Calculated properties

Crystal  Space group  System  Theory  Remark  Result  experimental value
Al8P5As3  Pm  -  SevenNet-l3i5 (machine-learned potential)  -  G$_H$ 37.23 GPa; polycrystalline Young's modulus (Hill) 96.54 GPa  -
In2Ga2SbAs3  Pm  -  MACE-MPA-0+D3(BJ) (machine-learned potential)  -  G$_H$ 24.18 GPa; polycrystalline Young's modulus (Hill) 63.55 GPa  -
GeSiC2  P63mc  on the lattice of SnSiC2  PBE  -  G$_H$ 126.6 GPa; polycrystalline Young's modulus (Hill) 254.7 GPa; C11 270.0 GPa; C12 6.85 GPa; C13 -11.85 GPa  -
orthorhombic Al$_6$P$_2$AsSb$_3$  Pmm2  -  PET-OMAD-S (machine-learned potential)  -  G$_H$ 31.92 GPa; polycrystalline Young's modulus (Hill) 81.83 GPa; polycrystalline Poisson's ratio ν (Hill average) 0.282; Vickers hardness (empirical model) 4.820 GPa; v$_L$ (polycrystal) 5.337 km s⁻¹; shear sound speed (polycrystalline) 2.941 km s⁻¹  -
trigonal Pb$_3$Ge$_2$Sn  P3m1  -  MACE-MPA-0 (machine-learned potential)  doubtful: it relaxed to a cell whose proportions differ from the given one's by over 8%  G$_H$ 2.07 GPa; polycrystalline Young's modulus (Hill) 6.07 GPa; C11 35.21 GPa; C12 24.63 GPa; C13 28.63 GPa; C33 30.82 GPa  -
AlBNP  P3m1  -  PBE  -  G$_H$ 118.1 GPa; polycrystalline Young's modulus (Hill) 285.1 GPa; C11 362.1 GPa; C12 74.70 GPa; C13 50.98 GPa  -
tetragonal CsRbClI  P4mm  -  optB88-vdW  -  G$_H$ 5.06 GPa; polycrystalline Young's modulus (Hill) 13.23 GPa; C11 22.21 GPa; C12 15.43 GPa; C13 4.01 GPa  -
orthorhombic Y$_2$In$_3$N$_5$  Immm  -  PET-MAD-S 1.6 (machine-learned potential)  -  G$_H$ 95.11 GPa; polycrystalline Young's modulus (Hill) 238.3 GPa; polycrystalline Poisson's ratio ν (Hill average) 0.253; v$_L$ (polycrystal) 6.270 km s⁻¹; shear sound speed (polycrystalline) 3.606 km s⁻¹; Debye temperature from elastic wave velocities 501.4 K  -
rhombohedral ordered AlP$_{0.4}$As$_{0.6}$  R3m  -  SevenNet-l3i5 (machine-learned potential)  -  G$_H$ 34.79 GPa; polycrystalline Young's modulus (Hill) 90.40 GPa; C11 131.7 GPa; C12 54.05 GPa; C13 42.31 GPa; C33 134.5 GPa  -
2H-GaS  -  on the lattice of GaSe  PBE+D3(BJ)  -  G$_H$ 13.41 GPa; polycrystalline Young's modulus (Hill) 30.04 GPa; C11 76.01 GPa; C12 11.78 GPa; C13 -0.16 GPa  unstrained GaS (P63/mmc): C12 33 GPa (295 K, ultrasound), C13 14.3 GPa (single crystal); unstrained GaS (β, P63/mmc): C11 157 GPa (single crystal, Brillouin scattering)
orthorhombic Li$_2$VSe$_2$  I222  -  PET-OMat-S (machine-learned potential)  -  G$_H$ 11.85 GPa; polycrystalline Young's modulus (Hill) 31.12 GPa; highest Γ-point phonon frequency of the simulation cell 413.2 cm-1; energy difference ΔE with respect to the P$\bar{4}$m2 arrangement having 67% dissimilar-atom pairs -16.30 meV per atom  -
TaZrN2  P-6  -  PET-OMAD-S (machine-learned potential)  -  G$_H$ 151.9 GPa; polycrystalline Young's modulus (Hill) 380.6 GPa; C11 425.3 GPa; C12 175.5 GPa; C13 140.3 GPa; C33 555.8 GPa  -
KAsO2  R-3m  -  MACE-MPA-0 (machine-learned potential)  -  G$_H$ 45.46 GPa; polycrystalline Young's modulus (Hill) 114.5 GPa; C11 166.8 GPa; C12 55.25 GPa; C13 41.14 GPa; C33 119.1 GPa  -
In4TeSe2S  R3m  -  PET-MAD-S 1.6+D3(BJ) (machine-learned potential)  -  G$_H$ 15.38 GPa; polycrystalline Young's modulus (Hill) 39.21 GPa; C11 66.91 GPa; C12 22.49 GPa; C13 13.70 GPa; C33 39.28 GPa  -
rhombohedral ordered Sn$_{0.2}$Si$_{0.8}$C  R3m  -  PET-OMAD-S+D3(BJ) (machine-learned potential)  -  G$_H$ 144.4 GPa; polycrystalline Young's modulus (Hill) 348.6 GPa; C11 410.0 GPa; C12 109.4 GPa; C13 63.06 GPa; C33 495.0 GPa  -
monoclinic GeSiS$_2$Se$_2$  C2  -  PET-OMat-S (machine-learned potential)  doubtful: it relaxed to a cell whose proportions differ from the given one's by over 8%  G$_H$ 12.89 GPa; polycrystalline Young's modulus (Hill) 30.91 GPa; polycrystalline Poisson's ratio ν (Hill average) 0.199; v$_L$ (polycrystal) 3.203 km s⁻¹; shear sound speed (polycrystalline) 1.963 km s⁻¹; Debye temperature from elastic wave velocities 215.8 K  -
tetragonal Pb$_5$OS$_4$  I4/mmm  -  MACE-MPA-0 (machine-learned potential)  -  G$_H$ 21.66 GPa; polycrystalline Young's modulus (Hill) 56.48 GPa; C11 83.17 GPa; C12 52.07 GPa; C13 17.68 GPa; C33 93.21 GPa  -
TlAg2PS4  I-42m  -  PET-OMat-S (machine-learned potential)  -  G$_H$ 9.06 GPa; polycrystalline Young's modulus (Hill) 25.12 GPa; C11 63.06 GPa; C12 45.38 GPa; C13 32.13 GPa; C33 31.85 GPa  -
tetragonal SrCaBi  I4/mmm  -  SevenNet-0 (machine-learned potential)  -  G$_H$ 9.57 GPa; polycrystalline Young's modulus (Hill) 25.33 GPa; C11 33.23 GPa; C12 16.73 GPa; C13 16.73 GPa; C33 53.29 GPa  -
hexagonal InGa$_2$As$_3$  P6$_3$mc  -  PBEsol  -  G$_H$ 34.17 GPa; polycrystalline Young's modulus (Hill) 86.75 GPa; C11 110.1 GPa; C12 42.42 GPa; C13 30.60 GPa; C33 137.2 GPa  -
orthorhombic Ba$_3$LaSi$_8$  Cmmm  -  SevenNet-l3i5 (machine-learned potential)  -  G$_H$ 18.35 GPa; polycrystalline Young's modulus (Hill) 49.87 GPa  -
tetragonal MnFe$_3$Pt$_4$  I4/mmm  -  PET-OMat-S (machine-learned potential)  not the ground state  G$_H$ 72.63 GPa; polycrystalline Young's modulus (Hill) 191.2 GPa; C11 282.1 GPa; C12 74.29 GPa; C13 151.8 GPa; C33 252.7 GPa  -
wurtzite MgTe  P63mc  -  PBE  -  G$_H$ 11.83 GPa; polycrystalline Young's modulus (Hill) 32.06 GPa; C11 52.16 GPa; C12 32.24 GPa; C13 25.65 GPa  -
BaHfO2S  P4/mmm  at 3 GPa  PBE  -  G$_H$ 74.94 GPa; polycrystalline Young's modulus (Hill) 188.0 GPa; C11 284.2 GPa; C12 120.8 GPa; C13 39.73 GPa  -